Calculated properties

Calculations on Cr2Nb2TaN5 (space group Imm2) (15 GPa) with PET-OMat-S (machine-learned potential) yield a volume of 10 Å³/atom.

Calculations on half-Heusler NiYSb with GGA-PBEsol yield a volume of 21 Å³/atom. As measured, it has a volume of 20.96 Å³/atom (diffraction).

Calculations on MoMg2Se5 (space group Cmcm) (15 GPa) with PET-MAD-S 1.6 (machine-learned potential) yield a volume of 19 Å³/atom.

Calculations on Cu2Pt3Ba (space group P6/mmm) with TM yield a volume of 18 Å³/atom.

Calculations on Cs2CaCu2S4 (space group C2/m) with PET-OMAD-S (machine-learned potential) yield a volume of 24 Å³/atom.

Calculations on In2AgCu2Pd3 (space group R3m) with r²SCAN yield a volume of 16 Å³/atom.

Calculations on ZrTa2S2Se4 (space group P3m1) with rev-vdW-DF2 yield a volume of 23 Å³/atom.

Calculations on ScBa2S4 (space group I4/mmm) with GGA-PBEsol yield a volume of 26 Å³/atom.

Calculations on MgTa4C2As (space group P-6m2) with r²SCAN yield a volume of 15 Å³/atom.

Calculations on AcCsS2 (space group P63/mmc) with r²SCAN yield a volume of 35 Å³/atom.

With r²SCAN, we obtain for LaLuP2 (space group P4/mmm) (P2/m order with 67% unlike pairs) a volume of 25 Å³/atom.

Calculations on Mn2Na3SbO6 (space group C2/m) with GGA-PBEsol yield a volume of 12 Å³/atom. When it is measured, the volume is 11.72 Å³/atom (298 K, diffraction).

Calculations on ordered V3As0.75P0.25 (space group Fm-3) with PET-MAD-S 1.6 (machine-learned potential) yield a volume of 13 Å³/atom.

With DFT-LDA, we obtain for Co3FeHf2 (space group P63/mmc) (remark: doubtful) a volume of 13 Å³/atom.

With HSEsol, we obtain for ordered CoGa0.75Al0.25 (space group R-3m) (1.5 GPa) a volume of 11 Å³/atom.

Calculations on ordered Ga0.2Al0.8As0.2Sb0.8 (space group Cm) with MACE-MPA-0 (machine-learned potential) yield a volume of 28 Å³/atom.

With PET-OMat-S (machine-learned potential), we obtain for InAuNi2 (space group Pm-3m) a volume of 15 Å³/atom.

With rev-vdW-DF2, we obtain for Sn3Hf2S4Se6 (space group P3m1) a volume of 25 Å³/atom.

With r2SCAN+D3(BJ), we obtain for PdTa2S6 (space group C2/m) (+3% biaxial strain parallel to (100)) a volume of 20 Å³/atom. As measured, unstrained PdTa2S6 (C2/m) has a volume of 19.25 Å³/atom (diffraction).

Calculations on Mg2PbS3 (space group P3m1) with r²SCAN yield a volume of 26 Å³/atom.

Calculations on ZnO2 (space group Pa-3) (+1.5% uniaxial strain along [111]) with PET-MAD-S 1.6+D3(BJ) (machine-learned potential) yield a volume of 10 Å³/atom.

Calculations on NiFe5Cr (space group R3m) with MEAM (force field) yield a volume of 12 Å³/atom.

Calculations on Na4MgSi2Se6 (space group C2) with PET-OMat-S (machine-learned potential) yield a volume of 24 Å³/atom.

Calculations on TaBiMgBaO6 (space group F-43m) with BEEF-vdW yield a volume of 13 Å³/atom.